Calculated properties

Task: estimate the r2SCAN+rVV10 result for Dy3InC (Pm-3m).
Answer: dysprosium d-orbital projected density of states at the Fermi energy 0.10 per eV per Dy atom

Task: estimate the DFT (PBE) result for rock-salt neodymium monosulfide.
Answer: formation energy per atom -2.03 eV/atom
Measurements on it find a formation enthalpy of -108 kcal/mol (298 K).

Q: What does r2SCAN+U give for monoclinic Li3FeSiO5 (No. 5)?
A: The magnetization M is 0.00 μB per atom.

Q: What does DFT (r2SCAN) give for monoclinic CaBeO2 (No. 14)?
A: The cell volume per atom is 10.4 A^3/atom.

Task: estimate the r2SCAN+U result for orthorhombic LiTi2F6 (No. 22).
Answer: cell volume per atom 14.1 A^3/atom

Q: What does r2SCAN+U give for monoclinic K2Fe2Cr3O9 (No. 3)?
A: The cell volume per atom is 12.9 A^3/atom.

Task: estimate the r2SCAN+rVV10 result for Eu3Pt3Si2P (P-62m).
Answer: bulk modulus K 97 GPa

Q: What does DFT (r2SCAN) give for tetragonal Mn4Fe11Ga5 (No. 83)?
A: The formation energy per atom is -0.11 eV/atom.

Task: estimate the DFT (r2SCAN) result for hexagonal ScPtGa (No. 189).
Answer: cell volume per atom 17.3 A^3/atom

Task: estimate the r2SCANh result for rhombohedral strontium nitride hydride (Sr2NH) (No. 166).
Answer: cell volume per atom 19.8 A^3/atom

Q: What does DFT (PBE) give for cubic Ta4ReRu3 (No. 229)?
A: The density is 15.66 g/cm³, the formation energy with respect to competing phases is 17 meV per atom, the cohesive energy of the solid is 7.90 eV/atom and the total density of states (TDOS) at EF is 1.17 per eV per atom.

Q: What does DFT (r2SCAN) give for hexagonal KYSe2 (No. 194)?
A: The cell volume per atom is 29.1 A^3/atom.

Task: estimate the r2SCANh result for Ruddlesden-Popper barium orthoplumbate (No. 139).
Answer: formation energy per atom -2.21 eV/atom

Q: What does DFT (r2SCAN) give for CsTiNbO5 (C2/m)?
A: The density is 4.68 g/cm³, the formation energy with respect to competing phases is -19 meV per atom and the cohesive energy of the solid is 6.22 eV/atom.

Q: What does r2SCAN+rVV10 give for trigonal Ba2ScTaSe6 (No. 164)?
A: The cell volume per atom is 27.3 A^3/atom.

Task: estimate the DFT (r2SCAN) result for tetragonal ZrNi4Al8 (No. 139).
Answer: formation energy per atom -0.61 eV/atom

Q: What does DFT (r2SCAN) give for tetragonal ThB4C2 (No. 139)?
A: The formation energy per atom is -0.20 eV/atom.

Task: estimate the r2SCAN+rVV10 result for tetragonal CsPb2Br5.
Answer: calculated energy gap 3.40 eV
As measured, it has an optical gap of 3.26 eV (tetragonal, powder, UV-visible absorption spectroscopy).

Q: What does r2SCAN+U give for tetragonal FeClF2 (No. 141)?
A: The density is 2.71 g/cm³ and the formation energy with respect to competing phases is 27 meV per atom.

Q: What does r2SCAN+U give for triclinic FeTiF6 (No. 2)?
A: The magnetization M is 0.00 μB per atom.

Q: What does DFT (PBE) give for tetragonal KBa2CuO3 (No. 123)?
A: The density is 4.85 g/cm³, the formation energy with respect to competing phases is 1 meV per atom and the cohesive energy of the solid is 4.37 eV/atom.

Task: estimate the r2SCAN+rVV10 result for KCu4S3 (P4/mmm).
Answer: magnetization M 0.00 μB per atom

Task: estimate the rev-vdW-DF2 result for Cs3ScBr6 (R-3).
Answer: formation energy per atom -1.84 eV/atom

Q: What does DFT (r2SCAN) give for tetragonal BaSrMo2O6 (No. 123)?
A: The maximum on-site magnetic moment is 0.74 μ_B and the absolute value of the spin polarization at EF is 0.0 %.

Q: What does DFT (r2SCAN) give for tetragonal Li5Fe4As4 (No. 99)?
A: The magnetization M is 0.00 μB per atom.

Task: estimate the DFT (r2SCAN) result for YMgB6 (Cmmm).
Answer: cell volume per atom 10.4 A^3/atom

Task: estimate the PBE+U result for orthorhombic BFO (BiFeO3) (No. 55).
Answer: magnetization M 0.00 μB per atom
Measurements on BiFeO3 (perovskite) find a saturation moment per atom of 0.01 μB (in a saturating field, 5 K, weak ferromagnetism of canted antiferromagnet, epitaxial film, SQUID magnetometry).

Q: What does r2SCAN+U give for monoclinic Cr2NCl3 (No. 11)?
A: The maximum on-site magnetic moment is 2.51 μ_B, the magnetic polarization J is 0.00 T and the energy of the lowest non-ferromagnetic order relative to the ferromagnetic state is -125 meV per magnetic atom.

Task: estimate the DFT (PBE) result for orthorhombic V6GaSn (No. 53).
Answer: calculated energy gap 0.00 eV

Task: estimate the r2SCAN+U+rVV10 result for Mn4NCl5 (R3).
Answer: maximum on-site magnetic moment 3.99 μ_B, magnetic polarization J 0.00 T and energy of the lowest non-ferromagnetic order relative to the ferromagnetic state -79.2 meV per magnetic atom

Q: What does DFT (r2SCAN) give for orthorhombic LiTlCaO3 (No. 44)?
A: The cell volume per atom is 12.7 A^3/atom.

Task: estimate the DFT (PBE) result for trigonal Li6OS2 (No. 164).
Answer: calculated energy gap 3.22 eV